| formula | symmetry | case | functional | remark | result | expt. |
|---|---|---|---|---|---|---|
| Sr3Ru(CN)4 | P1 | - | r²SCAN+rVV10 | - | average volume per atom 17 Å³ per atom | - |
| monoclinic Ga13Sb10H3Te3 | Cm | - | r²SCAN+D4 | - | ΔEf -0.2 eV per atom | - |
| tetragonal SrMnGe | P4/nmm | - | r²SCAN+rVV10 | - | average volume per atom 24 Å³ per atom | volume = 24.26 Å³/atom (diffraction) |
| cubic Ba2CdH6 | Fm-3m | gap: own, wavelength: 589, thickness: 500 | r²SCAN with independent particles and LDA's gap, at 589 nm | - | refractive index at 589 nm 2.75; optical birefringence at 589 nm 0.000 | - |
| cubic Cd2Al3O6 | I-43m | - | r²SCAN with independent particles and HSE06's gap, where absorption reaches 1 per μm | by direct transitions alone, 0.06 eV above the indirect gap | photon energy at which the absorption coefficient reaches 1 μm⁻¹ 4.14 eV | - |
| trigonal Mg2SnCl6 | P-31m | - | vdW-DF-cx | - | ρ_calc 2.74 g/cm3; formation energy with respect to competing phases 42 meV atom⁻¹ | - |
| rhombohedral NaZr2(PO4)3 | R-3c | - | r²SCAN+rVV10 | - | average volume per atom 14 Å³ per atom | volume = 14.15 Å³/atom (diffraction) |
| hexagonal Li2Mg2S3 | P63/mmc | - | DFT-r2SCAN | - | ρ_calc 2.28 g/cm3; formation energy with respect to competing phases 34 meV atom⁻¹; cohesive energy per atom 3.78 eV per atom | - |
| monoclinic TaO2(ClO2) | Pc | - | DFT-r2SCAN | - | electronic dielectric constant 4.15 | - |
| monoclinic La2TiO3S2 | Cm | - | an independent-particle absorption spectrum (r²SCAN, shifted to G0W0's gap) | on G0W0's gap | Abbe coefficient 18.1; α(315 nm) 12.11 per μm; optical birefringence at 315 nm 1.084; refractive index at 315 nm 3.11 | - |
| orthorhombic Ba6AlSi5 | Amm2 | - | DFT-r2SCAN | - | average volume per atom 33 Å³ per atom | - |
| rhombohedral BiMnO3 | R3c | - | r²SCAN+rVV10 | - | ρ_calc 8.57 g/cm3; cohesive energy per atom 4.66 eV per atom; DOS at EF 0.13 per eV per atom | BiMnO3 (perovskite): density = 8.43 g/cm³ (from unit-cell volume) |